* LaTaCoAu in Amm2: DFT-PBEsol cell volume per atom 20.2 Å^3/atom
* LiPt₃ in Pm3̄m: PET-OMAD-S (machine-learned potential) cell volume per atom 14.0 Å^3/atom
* AlScZnO₄ in R3m, at 4 GPa: DFT-PBEsol cell volume per atom 10.6 Å^3/atom
* Ag2ZnGeS4 in I-4, +0.75% biaxial strain in the (001) plane: DFT (LDA) cell volume per atom 20.2 Å^3/atom
* Ta3VN4O4 in Cm, +1.5% uniaxial strain along [010]: SevenNet-l3i5+D3(BJ) (machine-learned potential) cell volume per atom 13.4 Å^3/atom
* Zr2CSi in R-3m: DFT-PBE cell volume per atom 16.2 Å^3/atom
* AgCuAu₂Na₁₂O₈ in Amm2: DFT-PBE cell volume per atom 18.3 Å^3/atom
* NaBiS2 in I41/amd, +3% biaxial strain in the (001) plane: PET-OMat-S (machine-learned potential) cell volume per atom 25.1 Å^3/atom
* ordered Si₀.₅Ge₀.₅ in Cm: GFN1-xTB (tight binding) cell volume per atom 23.1 Å^3/atom
* wurtzite cadmium selenide, -2% uniaxial deformation along [0001]: PET-OMat-S (machine-learned potential) cell volume per atom 29.7 Å^3/atom; vs measured: unstrained CdSe (P63mc): volume = 28.05 Å³/atom (diffraction)
* NaAg2PS4 in P-42c: DFT (LDA) cell volume per atom 21.0 Å^3/atom
* Pb₃Pd₅ in Pbam: PET-OMat-S (machine-learned potential) cell volume per atom 19.5 Å^3/atom